With SevenNet-l3i5 (machine-learned potential), we obtain for westerveldite (AsFe) (-0.75% biaxial strain in the (100) plane) an average volume per atom of 13.4 A^3/atom. Measurements on unstrained AsFe (Pnma) find a volume of 13.81 Å³/atom (diffraction).